Formula & Space group & System & Theory & Remark & Result & measured \\
\hline
In$_{4}$BAs$_{2}$Sb$_{3}$ & R3m & - & LDA & - & density of states within about 0.2 eV of the Fermi energy 0.069 states/eV per atom & - \\
CoAl$_{7}$ & Pmmm & ε$_{biax}$ = +1.5% in the (001) plane & SevenNet-l3i5 (machine-learned potential) & doubtful: it relaxed to a cell whose proportions differ from the given one's by over 8% & elastic strain energy 1.422 meV atom⁻¹; mean in-plane stress (negative in compression) 0.980 GPa & - \\
Re$_{4}$S$_{3}$Te$_{5}$ & P3m1 & - & rev-vdW-DF2 & - & V/N 22 Å³/atom & - \\
ringwoodite (magnesium orthosilicate) & - & under uniaxial strain of -0.8% in the [110] direction & HSE06@PBE & - & calculated energy gap 6.9 eV & unstrained Mg2SiO4 (Pnma): optical gap = 8.4 eV (optical absorption and reflectivity) \\
tin monosulfide (SnS) & P6$_{3}$/mmc & - & rev-vdW-DF2 & - & calculated energy gap 0.0 eV & SnS (alpha-SnS, orthorhombic Pnma): band gap = 1.05 eV \\
ScHF & F-43m & - & PBE & without LO-TO splitting & ω$_{max}$(Γ) 966 1/cm & - \\
selenium (Se) & C2/m & - & PBE & - & V/N 23 Å³/atom & Se (P21/c): volume = 30.13 Å³/atom (diffraction) \\
RuCoNi$_{2}$Si$_{8}$ & P2/m & - & PET-OMat-S (machine-learned potential) & - & wavenumber of the lowest-lying optical phonon at the Brillouin zone centre (negative if imaginary) 82.56 1/cm & - \\